Computed values

formula & symmetry & case & measured & functional & remark & result \\
\hline
BeLa3CrS7 & P63 & neutral O interstitial, 24-atom cell & - & TM & not the ground state & computed widest gap near the Fermi level 1.156 eV; computed gap between filled and empty levels 1.156 eV \\
LaTaN2O & Pmc21 & - & LaTaN2O (monoclinic perovskite, C2/m): band gap 1.95 eV (powder, UV-vis diffuse reflectance) & GW (G0W0 from r²SCAN) & - & computed widest gap near the Fermi level 1.713 eV; computed gap between filled and empty levels 1.713 eV \\
Ag$_2$TeI$_6$ & - & Bi-for-Te substitution (Bi$_{Te}$) in a sheet, 1 in 4 & - & PBEsol+D3 & - & computed widest gap near the Fermi level 1.192 eV; computed gap between filled and empty levels 0.000 eV \\
Cd$_2$HgS$_3$ & P6$_3$mc, hexagonal & In-for-Cd substitution (In$_{Cd}$) (site 2 of 2), 1 in 12 & - & PBEsol & - & computed widest gap near the Fermi level 0.226 eV; computed gap between filled and empty levels 0.000 eV \\
K$_2$Pb$_2$O$_3$ & I2$_1$3, cubic & - & - & HSE06 & - & computed widest gap near the Fermi level 2.357 eV; computed gap between filled and empty levels 2.357 eV \\
AcCN2F & P21/m & Sb substituting for C, 1 in 6 & - & HSEsol & - & computed widest gap near the Fermi level 1.543 eV; computed gap between filled and empty levels 1.543 eV; net spin moment of the cell 1 μB; largest spin moment on one atom 0.284 μB \\
Y$_2$SnTe$_4$ & P-1, triclinic & Bi-for-Sn substitution (Bi$_{Sn}$), 1 in 5 & - & HSE06 & doubtful: the cell isn't fully relaxed & computed widest gap near the Fermi level 0.672 eV; computed gap between filled and empty levels 0.000 eV \\
chalcopyrite magnesium silicon arsenide & - & - & band gap 1.83 eV & DD-RSH-CAM & - & computed widest gap near the Fermi level 1.925 eV; computed gap between filled and empty levels 1.925 eV \\
nickel dichloride & P6$_3$mc, hexagonal & Al-for-Ni substitution (Al$_{Ni}$), 1 in 18 & undoped NiCl2 (phase not stated): band gap 4.7 eV (charge-transfer gap) & HSE06 & - & computed widest gap near the Fermi level 0.745 eV; net spin moment of the cell 33 μB; largest spin moment on one atom 1.631 μB \\
GeSi$_5$ & Amm2, orthorhombic & Sn-for-Ge substitution (Sn$_{Ge}$), 1 in 12 & - & HSE06 & - & computed widest gap near the Fermi level 0.926 eV; computed gap between filled and empty levels 0.926 eV \\
cubic spinel germanium(IV) nitride & - & - & - & HSE06 & - & computed widest gap near the Fermi level 3.442 eV; computed gap between filled and empty levels 3.442 eV \\
magnesium metasilicate post-perovskite & - & Ni-for-Mg substitution (Ni$_{Mg}$), 1 in 10 & undoped MgSiO3 (enstatite, Pbca): band gap 8.8 eV (300 K, normal-incidence specular reflectance) & r²SCAN+rVV10 & - & computed widest gap near the Fermi level 3.014 eV; computed gap between filled and empty levels 3.014 eV \\
Ag$_6$Mo$_2$O$_7$F$_3$Cl & P3m1, trigonal & H-for-O substitution (H$_{O}$) (site 2 of 3), 1 in 14 & - & HSE06 & doubtful & computed widest gap near the Fermi level 2.166 eV \\
MgMoF$_5$ & C2/c, monoclinic & neutral vacancy on the F sublattice (V$_{F}$) (site 1 of 3), 28-atom cell & - & HSE06 & not the ground state; doubtful: the run may have ended in a false, metastable or unconverged electronic or spin state & computed widest gap near the Fermi level 1.528 eV; computed gap between filled and empty levels 1.528 eV; net spin moment of the cell 7 μB \\
MgMnC2O6 & R-3 & - & - & B1WC & - & computed widest gap near the Fermi level 4.843 eV; computed gap between filled and empty levels 4.843 eV; largest spin moment on one atom 4.589 μB \\
MgCd$_6$ZnS$_8$ & P-42m, tetragonal & neutral vacancy on the S sublattice (V$_{S}$) (next to 3 Cd and 1 Mg), 32-atom cell & - & optB88-vdW & - & computed widest gap near the Fermi level 1.673 eV; computed gap between filled and empty levels 1.673 eV \\